Simulation summary

compound	symmetry	case	theory	atomic volume [Å3/atom]	measured
CuCaF₆	R3̄, No. 148	biaxial ε∥ = +0.8%, (0001) plane	SevenNet-l3i5 (machine-learned potential)	14.2	-
W₃V₂C₂N₃	P6̄m2, No. 187	-	DFT-PBEsol	9.6	-
Mg2ZnN2	I4/mmm	-2% uniaxial strain along [100]	vdW-DF-C09	11.8	-
AlAs (aluminum arsenide)	P4₂/mnm, No. 136	[110] axis strained uniaxially by -2.4%	DFT (LDA)	23.3	unstrained AlAs (F-43m): volume 22.67 Å³/atom (diffraction)
Zn₇MgS₈	P3m1, No. 156	-	SevenNet-l3i5 (machine-learned potential)	20.6	-
In₄PAsSb₂	Pmm2, No. 25	at p = 3 GPa	MS1	29.4	-
InAuHf	P4/nmm, No. 129	-	DFT-PBEsol	20.6	-
CdHg2Zn2Se5	R3m	-	DFT (LDA)	25.3	-
L12 Pt₃Ni	-	-	r²SCAN+rVV10	14.1	-
Ge2C	I-4m2	-	DFT (LDA)	14.9	-
In₃Al₂N₅	Imm2, No. 44	-	DFT (r2SCAN)	13.3	-
Zr2AuAg	P4/mmm	-	AM05	19.0	-
Mo₃WNb₄	P4/mmm, No. 123	-	PET-MAD-S 1.6 (machine-learned potential)	16.9	-
Al₃Cu₃SeS₅	P31m, No. 157	-	DFT (LDA)	18.3	-
GaInAsSb	R3m, No. 160	-	HISS	28.2	-
AlIn₂AgF₆	Fm3̄m, No. 225	-	DFT (r2SCAN)	15.2	-
Cu2Al3	I4/mmm	-	DFT (r2SCAN)	13.8	-
Al₂BaSe₂Te₂	Cccm, No. 66	-	PET-OMAD-S (machine-learned potential)	31.5	-
PbPd₂Ca	Immm, No. 71	-	MACE-MPA-0 (machine-learned potential)	20.6	-
LaPtI	P-3m1	-	vdW-DF3-opt1	31.9	-
Ru₆ZrSi₄	P6̄m2, No. 187	-	hybrid DFT (HSE06)	13.9	-
In2Al5As5P2	R3m	-	DFT (r2SCAN)	23.7	-
In₃Pd₃Pt₃Sc₂Zr	Imm2, No. 44	biaxial ε∥ = -1%, (100) plane	PET-MAD-S 1.6 (machine-learned potential)	17.4	-
KLi2Sb	Fm-3m	-	PET-OMat-S (machine-learned potential)	23.5	-
Ca2IrCuN2	Pmmm	-	DFT-PBEsol	15.6	-
PtRh3	Cmmm	-	PET-OMAD-S (machine-learned potential)	13.8	-
Co₂LuGe₂	I4/mmm, No. 139	-	DFT-PBEsol	14.8	-
BaSrSb2O4Cl2	Amm2	-	hybrid DFT (HSE06)	20.1	-
Al2In2N2PAs	Pmm2	-	DFT (r2SCAN)	17.8	-
CsFrAt₂	P4/mmm, No. 123	biaxial ε∥ = +0.8%, (001) plane	DFT-PBEsol	50.7	-
MgCN₂ (magnesium cyanamide)	P6₃/mmc, No. 194	[11̄00] axis strained uniaxially by -2.4%	DFT (r2SCAN)	10.6	-
In₂Zn₂Sc₃Lu	I4mm, No. 107	-	hybrid DFT (HSE06)	21.2	-